DFT results

Task: estimate the r2SCAN+rVV10 result for Li2TlInTe4 (space group I-4).
Answer: density of states effective mass for electrons 0.78 m_e, effective density of states in the conduction band at 300 K 1.7e+19 cm⁻³, E_CB2 − E_CB1 0.85 eV, effective mass of holes 0.71 m_e, hole density-of-states effective mass 1.0 m_e and valence band effective density of states Nv at 300 K 2.6e+19 cm⁻³

Q: What does r2SCAN give for Ba3Al(BO3)3 (space group R-3)?
A: The effective mass of holes in the a–b plane is 5.5 m_e and the c-axis hole effective mass is 7.3 m_e.

Task: estimate the r2SCAN result for intermetallic La2AuZn5 (space group Cmcm).
Answer: worst-axis ρ0λ 31.5 ×10⁻¹⁶ Ω m²

Task: estimate the r2SCAN result for intermetallic Sc4Zn3Sn (space group R-3m).
Answer: small-sphere absorption in water over the 400–700 nm range 16 μm²/μm³ and small-sphere absorption in water over the 700–1350 nm range 4.1 μm²/μm³

Task: estimate the r2SCAN result for intermetallic TiPd5 (space group Cmmm).
Answer: 3d-projected local density of states at the Fermi level per eV per titanium atom 0.50 and 4d-projected local density of states at the Fermi level per eV per palladium atom 0.36

Q: What does r2SCAN+rVV10 give for C4H12N2O10Se2V2 (space group P21/c)?
A: The me* is 15.00 m_e.

Task: estimate the r2SCAN result for intermetallic Gd6Co2Ga (space group Immm).
Answer: DOS at EF 0.55 per eV per atom

Task: estimate the HSE06 result for Ba2GeSe2S2 (space group P21/m).
Answer: calculated smallest direct band-gap energy Eg,dir 2.87 eV and calculated SOC-corrected band gap 2.83 eV

Task: estimate the r2SCAN result for intermetallic CaAu6Zn3 (space group P1).
Answer: mean interband ε″ (800–2500 nm) 61

Task: estimate the r2SCAN result for the potassium tantalum oxide K2Ta4O11 (space group R-3c).
Answer: ⟨V_Bader⟩(K) 17.1 Å^3, ⟨V_Bader⟩(Ta) 8.9 Å^3 and ⟨V_Bader⟩(O) 12.8 Å^3

Q: What does r2SCAN+rVV10 give for Y2ScSb3 (space group C2/m)?
A: The zz component of the Sc electric-field-gradient tensor in its principal axis system is 0.06 ×10²¹ V/m², the EFG asymmetry parameter η at the Sc site is 0.22, the magnitude of the Sc quadrupole coupling constant is 0.327 MHz and the highest nuclear quadrupole resonance frequency of scandium is 0.070 MHz.

Q: What does r2SCAN+rVV10 give for the thallium yttrium protactinium selenide Tl2Y2PaSe6 (space group C2/m)?
A: The ΔE to next VB (same spin) is 1.18 eV and the depth of the opposite-spin valence-band top below the VBM is 1.10 eV.

Task: estimate the r2SCAN result for YMg2In (space group F-43m).
Answer: imaginary part of the interband dielectric function at 0.5 eV 77, imaginary part of the interband dielectric function at 0.75 eV 90, imaginary part of the interband dielectric function at 1 eV 37, imaginary part of the interband dielectric function at 1.25 eV 15, imaginary part of the interband dielectric function at 1.5 eV 14 and imaginary part of the interband dielectric function at 2 eV 31

Task: estimate the r2SCAN result for Nd3Zn11 (space group Immm).
Answer: 5d-projected local density of states at the Fermi level per eV per neodymium atom 1.10 and 3d-projected local density of states at the Fermi level per eV per zinc atom 0.009

Task: estimate the r2SCAN result for the barium cobalt oxide BaCoO2 (space group P3121).
Answer: Néel temperature 266 K, T_MFA 409 K, Weiss temperature -401 K, total magnon bandwidth W_mag 77 meV and spin-wave velocity along the fastest direction 27 km s⁻¹
Experiment gives it a Néel temperature of 335 K (by magnetic susceptibility, on a powder).

Q: What does r2SCAN+rVV10 give for intermetallic Ca3In3SnBi2 (space group P-62m)?
A: The spectral position of the reflectivity minimum is 630 nm and the R at the reflectance dip is 46 %.

Task: estimate the r2SCAN+rVV10 result for the lithium plutonium chloride Li3PuCl7 (space group Cm).
Answer: effective mass of holes at 18° to the ab-plane normal 0.85 m_e, b-axis hole effective mass 2.7 m_e and valence-band hole effective mass at an angle of 18° to a 6.9 m_e

Q: What does r2SCAN give for intermetallic BaAg4Al (space group P-6m2) (remark: metallic, and in good metals electrons carry most of the heat)?
A: The B/G ratio is 3.15, the longitudinal sound velocity is 3.52 km s⁻¹, the sound velocity vT (shear mode) is 1.67 km s⁻¹, the average acoustic velocity is 1.87 km s⁻¹, the Debye temperature (ΘD) is 198 K and the theoretical minimum κL is 0.48 W/m-K.

Q: What does HSE06 give for La3O2N (space group Pnma)?
A: The calculated band-gap energy is 0.00 eV.

Q: What does r2SCAN give for intermetallic VCrFe2 (space group Cmm2)?
A: The magnetic moment is 0.00 μ_B/atom.

Task: estimate the r2SCAN+rVV10 result for EuBr3·6H2O (space group P2/c).
Answer: magnetic moment 0.27 μ_B/atom

Task: estimate the r2SCAN result for intermetallic Zr2Pd9In (space group P4/mmm).
Answer: imaginary part of the interband dielectric function at 3 eV 15 and imaginary part of the interband dielectric function at 5 eV 7.8

Q: What does HSE06 give for the strontium europium technetium hydride SrEuTcH6 (space group F-43m)?
A: The calculated smallest direct band-gap energy Eg,dir is 1.26 eV.

Task: estimate the r2SCAN result for HoTl (space group Pm-3m).
Answer: free-carrier plasma frequency 4.69 eV, root-mean-square Fermi velocity 5.61 ×10⁵ m/s and product of electrical resistivity ρ and carrier mean free path λ 16.9 ×10⁻¹⁶ Ω m²